Calculated properties

Sn2ZnSSe2 (Cmc21), on the lattice of Cd2ZnSSe2 by r2SCAN -> density of states within about 0.4 eV of the Fermi level 0.132 states/eV per atom
In2Al5Sb6As (R3m) by PBEsol0 -> calculated band gap 1.3 eV
MnBAsO (Pmc21), at p = 6 GPa by rMS-RPBEl -> largest spin moment on one atom 3.482 μB
Sc5Ga3 (P63/mcm) by PET-OMAD-S (machine-learned potential) -> volume 20 Å³ per atom
Na3Mn2BiO6 (C2), biaxially strained by +2.25% in the (001) plane by r2SCAN -> longest distance from O to its first shell of neighbours 2.023 Å, strain normal to the (001) plane -1.261 %
ZnGeAs2 (Fdd2) by r2SCAN -> lattice constant a 8.024 Å, lattice constant b 8.027 Å, lattice constant c 11.20 Å, density 5.299 g/cm³, mean distance to the nearest neighbour 2.445 Å; vs measured: ZnGeAs2 (chalcopyrite, I-42d): density = 5.32 g/cm³
Li2WF6 (P312) by MACE-MPA-0 (machine-learned potential) (remark: doubtful: it relaxed to a cell whose proportions differ from the given one's by over 8%) -> volume 12 Å³ per atom
PbSb2O6-type MnSb2O6 by r2SCAN -> volume 12 Å³ per atom; vs measured: volume = 12.16 Å³/atom (298 K, diffraction)
AuNi2VS4 (P-42m), at the lattice parameters of AgNi2VS4 by HSE06 -> magnetic moment 0.2 μB per atom
Ti4AgAl5 (P4/mmm), uniaxial strain ∥ [001]: +0.8% by HSE06 -> density of states within about 0.2 eV of the Fermi level 0.394 states/eV per atom
TaMoNiAl (F-43m) by PBEsol (remark: without LO-TO splitting) -> highest zone-center phonon 300 cm⁻¹
TlFeH6 (R-3) by r2SCAN (remark: not the ground state) -> magnetic moment 0.3 μB per atom
Lu2TaNbN4O2 (Pm) by HSE06 -> mean distance from the Lu site to its 8 nearest neighbours 2.477 Å
Co3Pt8 (C2/m) by SevenNet-l3i5 (machine-learned potential) -> lowest optical phonon at the zone centre (negative if imaginary) 59.71 cm⁻¹
TaTcIrAl (P42/mmc) by PBEsol -> formation energy -0.7 eV per atom
CaRh3Si2 (P6/mmm) by r²SCAN+SOC -> density of states within about 0.2 eV of the Fermi level 0.278 states/eV per atom